Benchmark for Zn2P2O7 (C2/c)

Formation energy. Calculations give -2.182 eV/atom with r2SCAN meta-GGA, -2.033 eV/atom with DFT (PBEsol), -2.225 eV/atom with r2SCAN+rVV10 and -2.108 eV/atom with HSE06 hybrid DFT. In the lab it is -600 kcal/mol, or -2.365 eV/atom (formation enthalpy, single crystal, 298.15 K).

Static dielectric constant. Calculations give 8.058 with r2SCAN meta-GGA and 8.312 with DFT (PBEsol). Measurements give 7.5 (α, ceramic, at microwave frequencies, sintered at 875 C for 2 h).

Density. Calculations give 4.15 g/cm³ with r2SCAN meta-GGA, 4.03 g/cm³ with HSE06 hybrid DFT and 4.25 g/cm³ with r2SCAN+rVV10. Experiment gives 4.1 g/cm³ (α, directly measured density).

Volume. Calculations give 11.09 Å³/atom with r2SCAN meta-GGA, 11.85 Å³/atom with SevenNet-0 (machine-learned potential), 10.81 Å³/atom with r2SCAN+rVV10, 11.42 Å³/atom with HSE06 hybrid DFT and 11.2 Å³/atom with DFT (PBEsol). In the lab it is 10.96 Å³/atom (diffraction).